Computed values

Mo$_{2}$SSe$_{3}$ (#187), -0.75% biaxial strain in the (0001) plane; DFT (LDA); calculated E$_{gap}$: 0.34 eV
molybdenum aluminum sulfide Mo$_{4}$AlS$_{8}$ (#216), -0.75% biaxial strain in the (001) plane; DFT-PBEsol; theoretical density: 4.954 g/cc; average nearest-neighbor distance: 2.307 Å; smallest first-neighbour distance of aluminum: 2.262 Å; longest Al bond length in the first coordination shell: 2.262 Å; perpendicular strain ε$_{⊥}$ along the (001) normal: 0.688 %
hafnium ruthenium nitride HfRuN$_{2}$ (#156); DFT-PBEsol (remark: doubtful: the cells may differ in a second way, such as a distortion that only some of them made, so their differences needn't come from the stated change); average nearest-neighbor distance: 2.065 Å; Ru-site bond length averaged over the 6 nearest neighbours: 2.295 Å
hafnium zirconium nitride Hf$_{3}$ZrN$_{4}$ (#12), +1.5% uniaxial strain along [010]; DFT-PBEsol; V/N: 11.5 Å³ per atom
IF$_{3}$ (#36); rev-vdW-DF2 (remark: doubtful); V/N: 17.8 Å³ per atom
β-Cu$_{2}$P$_{2}$O$_{7}$, +1% biaxial strain in the (100) plane, other dimensions held; DFT-PBEsol (remark: not the ground state); electronic density of states near the Fermi level (within about 0.4 eV): 0.191 states/eV per atom; spin polarization ratio near the Fermi energy: -20.27 %; largest atomic spin magnetic moment: 0.594 Bohr magnetons; elastic strain energy: 1.503 meV atom⁻¹; average in-plane stress (σ$_{xx}$ + σ$_{yy}$)/2 (tensile > 0): 2.682 GPa
Pb$_{3}$C$_{2}$Ge (#156), at 1 GPa; DFT-PBEsol; calculated E$_{gap}$: 0.00 eV
wurtzite AlN (#186), +1.6% uniaxial strain along [0001], other dimensions held; DFT (LDA); calculated lowest direct band-gap energy E$_{dir}$: 4.314 eV; vs expt.: unstrained AlN (P63mc): band gap = 6.1 eV
WSTe (#160), -0.5% biaxial strain in the (0001) plane; PBE+D3(BJ); static dielectric constant ε$_{0}$: 15.9
tantalum molybdenum nitride TaMoN (#129), +1.6% uniaxial strain along [100]; WC; calculated E$_{gap}$: 0.00 eV
WC-type VN (#187); DFT-PBE; elastic constant C$_{33}$: 892.0 GPa; elastic constant C$_{44}$: 267.9 GPa; ν$_{VRH}$: 0.190; polycrystalline longitudinal sound velocity: 10.41 km s⁻¹; isotropic aggregate V$_{S}$: 6.439 km s⁻¹; elastic Debye temperature θ$_{D}$: 1032 K; vs expt.: VN (B1, Fm-3m): Debye temperature = 420 K (calorimetric, computed per mole of metal atoms only, low-temperature specific heat); VN (Fm-3m): Poisson's ratio = 0.256 (film, VRH average of measured elastic constants)
Sn$_{3}$Se$_{5}$S, two-dimensional crystal, +1% biaxial strain in its plane; DFT-PBE; average nearest-neighbor distance: 2.693 Å; vertical height h between the lowest and highest atoms: 3.179 Å; smallest first-neighbour distance of selenium: 2.735 Å; longest Se bond length in the first coordination shell: 2.757 Å
TaZrC2 (P-6m2), at 6 GPa; PET-MAD-S 1.6 (machine-learned potential); V/N: 13.8 Å³ per atom
alpha-MgCl2 (R-3m), +2.4% biaxial strain in the (0001) plane; MACE-MPA-0+D3(BJ) (machine-learned potential) (remark: without LO-TO splitting); highest-frequency Γ mode without LO–TO splitting: 306 cm^-1
fluorite-type Al2Cu (Fm-3m), started as I4/mmm; SCAN (remark: doubtful: it includes the strain energy of another functional's geometry); ΔE relative to Fm$\bar{3}$m: -0.83 meV atom⁻¹
zinc-blende BeO, +0.8% biaxial strain in the (111) plane; DFT-PBE; a: 3.846 Å; theoretical density: 2.920 g/cc; average nearest-neighbor distance: 1.657 Å; smallest first-neighbour distance of oxygen: 1.657 Å; longest O bond length in the first coordination shell: 1.668 Å; perpendicular strain ε$_{⊥}$ along the (111) normal: -0.231 %; vs expt.: unstrained BeO (P63mc): density = 3000 kg/m³ (300 K)
intermetallic Fe$_{2}$Pt$_{3}$Ni$_{3}$ (#99); DFT-PBE; magnetic moment: 1.14 Bohr magnetons per atom
indium aluminum gallium oxide In$_{2}$AlGaO$_{6}$ (#146), -1% biaxial strain in the (0001) plane; DFT-PBE; a: 5.212 Å; c lattice constant: 13.90 Å; theoretical density: 6.433 g/cc; average nearest-neighbor distance: 1.966 Å; smallest first-neighbour distance of indium: 2.122 Å; longest In bond length in the first coordination shell: 2.283 Å
CdP$_{2}$SnS$_{6}$, two-dimensional crystal; DFT-PBEsol; a: 6.370 Å; average nearest-neighbor distance: 2.189 Å; vertical height h between the lowest and highest atoms: 3.403 Å
Sn$_{2}$CSe$_{6}$ (#21), at 4.5 GPa; DFT-PBE; a: 5.885 Å; lattice parameter b: 12.84 Å; c lattice constant: 7.179 Å; theoretical density: 4.427 g/cc; average nearest-neighbor distance: 2.227 Å; smallest first-neighbour distance of carbon: 1.968 Å
zinc cadmium gallium selenide ZnCdGa$_{4}$Se$_{8}$ (#5); PET-OMat-S+D3(BJ) (machine-learned potential); V/N: 24.7 Å³ per atom
magnesium zinc selenide MgZn$_{5}$Se$_{6}$ (#25); PET-OMAD-S (machine-learned potential); bulk modulus: 59 GPa
Hg$_{3}$S$_{2}$Se (#156); DFT-PBE; formation energy: -0.17 eV per atom
ZnSiO$_{3}$ (#72); PET-OMAD-S (machine-learned potential); V/N: 13.9 Å³ per atom; vs expt.: ZnSiO3 (C2/c): volume = 11.05 Å³/atom (diffraction)
KInH$_{2}$S$_{2}$ (#6); DFT-PBEsol; V/N: 20.1 Å³ per atom
Sn$_{2}$Si$_{6}$CGe$_{7}$ (#156); DFT-PBE (remark: doubtful: it includes the strain energy of another functional's geometry); formation energy: 0.26 eV per atom
tantalum vanadium oxide TaVO$_{4}$ (#65), on the lattice of TaNbO4; DFT-PBEsol; electronic density of states near the Fermi level (within about 0.2 eV): 0.504 states/eV per atom; spin polarization ratio near the Fermi energy: 82.50 %; largest atomic spin magnetic moment: 1.602 Bohr magnetons
TlBiO3 (Pm-3m); DFT-PBEsol; calculated E$_{gap}$: 0.00 eV
PtNiGeSi (#31), +1.5% biaxial strain in the (100) plane; MACE-MPA-0 (machine-learned potential); elastic strain energy: 2.643 meV atom⁻¹; average in-plane stress (σ$_{xx}$ + σ$_{yy}$)/2 (tensile > 0): 1.951 GPa
Sc2Pt8GaSb (R3m), at 6 GPa; PET-OMAD-S (machine-learned potential); V/N: 16.8 Å³ per atom
Ge$_{2}$Si$_{2}$TaZr (C2); DFT-PBE; calculated E$_{gap}$: 0.00 eV
CuGaSi$_{2}$O$_{6}$ (#15); MACE-MPA-0 (machine-learned potential); frequency of the lowest Γ-point optical mode (negative values denote imaginary frequencies): 36.15 cm^-1